When K3MgCo2F9 (P4/mmm, tetragonal) is calculated with r2SCAN+U, the ΔHf is -2.99 eV/atom.

When Cd4TeSe3 (Pmm2) is calculated with r2SCAN+rVV10, the ΔHf is -0.67 eV/atom.

When TbFeAl4 (P2_1/m, monoclinic) is calculated with DFT (r2SCAN), the ΔHf is -0.35 eV/atom.

When Ti5O2 (C2/c, monoclinic) is calculated with DFT (r2SCAN), the ΔHf is -1.71 eV/atom.

We ran r2SCANh on Sr3ZnAs2O9 (P-3m1, trigonal) and found that its ΔHf is -2.21 eV/atom.

We ran r2SCAN+U on CuV6O15 (Cm) and found that its ΔHf is -2.20 eV/atom.

We ran r2SCAN+U on Cu6CrO8 (Fm-3m, cubic) and found that its ΔHf is -0.95 eV/atom.

We ran r2SCAN+rVV10 on MgAl2SiN4 (Pmn2_1, orthorhombic) and found that its ΔHf is -1.55 eV/atom.

When CaPbTe2 (P4/nmm, tetragonal) is calculated with r2SCAN+rVV10, the ΔHf is -1.20 eV/atom.

When ditungsten boride (I4/mcm, tetragonal) is calculated with DFT (r2SCAN), the ΔHf is -0.27 eV/atom. Measurements on it find a formation enthalpy of -65.3 kJ/mol, or -0.226 eV/atom (tetragonal C16 CuAl2-type, 298 K).

When pyrite-type platinum diantimonide (Pa-3, cubic) is calculated with r2SCAN+rVV10, the ΔHf is -0.53 eV/atom. In the lab, it shows a formation enthalpy of -159.6 kJ/mol (powder, high-temperature direct synthesis calorimetry).

We ran DFT (r2SCAN) on BaMg3TiN4 (Cm, monoclinic) and found that its ΔHf is -1.20 eV/atom.

We ran DFT (r2SCAN) on Li3FeO3 (Pnma) and found that its ΔHf is -1.94 eV/atom.

When BaSrAl4O8 (Imm2, orthorhombic) is calculated with DFT (r2SCAN), the ΔHf is -3.34 eV/atom.

We ran r2SCAN+U on BaSm2NiO5 (Immm, orthorhombic) and found that its ΔHf is -3.07 eV/atom.

We ran r2SCAN+rVV10 on HgZnTeS (R3m, rhombohedral) and found that its ΔHf is -0.41 eV/atom.

When Cs6Ni5F16 (Cmce) is calculated with r2SCAN+U, the ΔHf is -2.65 eV/atom.

When ScRuSi (Pnma, orthorhombic) is calculated with DFT (r2SCAN), the ΔHf is -0.93 eV/atom.

When Li2SrP2 (I4/mmm, tetragonal) is calculated with HSEsol, the ΔHf is -0.95 eV/atom.

We ran DFT (r2SCAN) on KNa2BO3 (Pmmn, orthorhombic) and found that its ΔHf is -2.15 eV/atom.

We ran r2SCAN+rVV10 on Ag2ZrTeO6 (R-3, rhombohedral) and found that its ΔHf is -1.65 eV/atom.

We ran r2SCAN+rVV10 on copper disulfide (Pnnm, orthorhombic) and found that its ΔHf is -0.21 eV/atom.

We ran rev-vdW-DF2 on pilsenite (Bi4Te3) (R-3m, rhombohedral) and found that its ΔHf is -0.17 eV/atom.

When Ti3SnO (Pm-3m, cubic) is calculated with DFT (r2SCAN), the ΔHf is -1.27 eV/atom.

When MnC4N4H20Te2 (C2/c, monoclinic) is calculated with r2SCAN+rVV10, the ΔHf is -0.25 eV/atom.

We ran DFT (r2SCAN) on MgGaAlTe4 (I-4, tetragonal) and found that its ΔHf is -0.66 eV/atom.

We ran DFT (r2SCAN) on LiCl (P63mc) and found that its ΔHf is -2.07 eV/atom. Experimentally, LiCl (cubic, Fm-3m) has a formation enthalpy of -408.8 kJ/mol (298 K).

We ran DFT (r2SCAN) on Ti2Mn (I4/mmm, tetragonal) and found that its ΔHf is -0.06 eV/atom.

When potassium scandium diphosphate (P2_1/c, monoclinic) is calculated with DFT (r2SCAN), the ΔHf is -2.87 eV/atom.

When Ag2InBO4 (I-4, tetragonal) is calculated with DFT (r2SCAN), the ΔHf is -1.32 eV/atom.

We ran DFT (r2SCAN) on NaPd5Si2 (Immm) and found that its ΔHf is -0.54 eV/atom.

We ran DFT (r2SCAN) on Ba2RhO4 (I4/mmm, tetragonal) and found that its ΔHf is -2.15 eV/atom.